Simulation summary

[r²SCAN+D3(BJ)] InAlGaN3 (Cc): average high-frequency dielectric constant = 5.455, mean long-wavelength refractive index = 2.336
[GGA-PBEsol] LiAg2NbS4 (P-42m, #111): average high-frequency dielectric constant = 4.458, mean long-wavelength refractive index = 2.111
[GGA-PBEsol] HfGe2SiO8 (Cmmm): average high-frequency dielectric constant = 4.384, mean long-wavelength refractive index = 2.094
[r²SCAN] ordered LiBr0.75Cl0.25 (Pm-3m, #221): average high-frequency dielectric constant = 3.115, mean long-wavelength refractive index = 1.765, Δn (ne − no) = 0.000
[r²SCAN] defect chalcopyrite CdAl2Se4: average high-frequency dielectric constant = 5.529, mean long-wavelength refractive index = 2.351, Δn (ne − no) = -0.022
[GGA-PBE] ordered Sn0.5Si0.5C (P63mc, #186): average high-frequency dielectric constant = 8.464
[GGA-PBE] HfTiSi2O8 (I-4m2): average high-frequency dielectric constant = 4.878, mean long-wavelength refractive index = 2.208, Δn (ne − no) = 0.054
[GGA-PBE] BaSrHf2O6 (I-42m, #121): average high-frequency dielectric constant = 4.510, mean long-wavelength refractive index = 2.124, Δn (ne − no) = 0.019
[GGA-PBEsol] Na3Li3CdBr8 (C2/m): average high-frequency dielectric constant = 3.349
[GGA-PBEsol] Cs2PdF6 (Fm-3m, #225): average high-frequency dielectric constant = 2.385, mean long-wavelength refractive index = 1.544, Δn (ne − no) = 0.000
[GGA-PBE] ordered Li2Se0.5S0.5 (P4/mmm, #123): average high-frequency dielectric constant = 4.088, mean long-wavelength refractive index = 2.022, Δn (ne − no) = 0.001
[GGA-PBEsol] TlAgAl2F8 (I4/mmm, #139): average high-frequency dielectric constant = 2.751, mean long-wavelength refractive index = 1.659
[GGA-PBEsol] alpha-CsHF2 (I4/mcm, #140): average high-frequency dielectric constant = 2.161, mean long-wavelength refractive index = 1.470, Δn (ne − no) = 0.001
[GGA-PBEsol] Cd2TiSnO6 (R3, #146): average high-frequency dielectric constant = 5.424, mean long-wavelength refractive index = 2.329, Δn (ne − no) = -0.139
[GGA-PBEsol] HfGeSi4N8 (I-4, #82): average high-frequency dielectric constant = 5.515, mean long-wavelength refractive index = 2.348, Δn (ne − no) = 0.002
[GGA-PBEsol] LiCa2Mg2B3N6 (Fmmm, #69): average high-frequency dielectric constant = 4.672, mean long-wavelength refractive index = 2.162
[GGA-PBE] TlInF6 (R-3, #148): average high-frequency dielectric constant = 2.608, mean long-wavelength refractive index = 1.615
[GGA-PBEsol] Ca4SeO3 (Pm-3m): average high-frequency dielectric constant = 4.625, mean long-wavelength refractive index = 2.151, Δn (ne − no) = 0.000
[GGA-PBE] tetragonal BaMoO4: average high-frequency dielectric constant = 3.454, mean long-wavelength refractive index = 1.858, Δn (ne − no) = -0.011
[GGA-PBEsol] CsPbCl3 (R3m): average high-frequency dielectric constant = 4.052, mean long-wavelength refractive index = 2.013
[GGA-PBEsol] LuTaO4 (Cmmm, #65): average high-frequency dielectric constant = 5.072, mean long-wavelength refractive index = 2.252 [experiment: LuTaO4 (M'-type fergusonite, P2/a, P2/c): electronic permittivity 4.18 (ceramic, 300 K, infrared reflectivity fit)]
[GGA-PBEsol] BaPbSn2O6 (Fm-3m, #225) (remark: doubtful): average high-frequency dielectric constant = 5.607
[GGA-PBEsol] Rb2Pt3S4 (Fmmm, #69): average high-frequency dielectric constant = 6.436, mean long-wavelength refractive index = 2.537
[GGA-PBE] LiF (Fm-3m, #225): average high-frequency dielectric constant = 2.049, mean long-wavelength refractive index = 1.431, Δn (ne − no) = 0.000 [experiment: electronic permittivity 1.96, refractive index 1.392 (at 632.8 nm)]
[GGA-PBEsol] HfGeO4 (Cmmm): average high-frequency dielectric constant = 4.687
[GGA-PBE] Sc8InGaAl2N12 (P-1, #2) (remark: doubtful): average high-frequency dielectric constant = 9.311, mean long-wavelength refractive index = 3.051
[PBE+D3(BJ)] Nb2Se3SBr4 (Cm, #8) (remark: doubtful): average high-frequency dielectric constant = 7.030, mean long-wavelength refractive index = 2.651
[GGA-PBE] ordered Cs0.25Rb0.75H (Pm-3m, #221): average high-frequency dielectric constant = 2.933, mean long-wavelength refractive index = 1.713, Δn (ne − no) = 0.000
[GGA-PBEsol] Sc2AlIn3N6 (Cm, #8) (remark: doubtful): average high-frequency dielectric constant = 6.877, mean long-wavelength refractive index = 2.622
[GGA-PBEsol] InGaO3 (R3c, #161): average high-frequency dielectric constant = 4.784, mean long-wavelength refractive index = 2.187
[GGA-PBE] K2TaNbO6 (R3m, #160): average high-frequency dielectric constant = 5.287, mean long-wavelength refractive index = 2.299, Δn (ne − no) = -0.071 [experiment: KTa0.5Nb0.5O3 (alloy): refractive index 2.275 (film, at 488 nm)]
[r²SCAN] KO3Cl phase II (R3m): average high-frequency dielectric constant = 2.370, mean long-wavelength refractive index = 1.539, Δn (ne − no) = -0.118 [experiment: KO3Cl (P21/m): size of the birefringence 0.115 (at 589 nm); KO3Cl (monoclinic, P21/m): refractive index 1.409 (at 589 nm, lower of two listed indices)]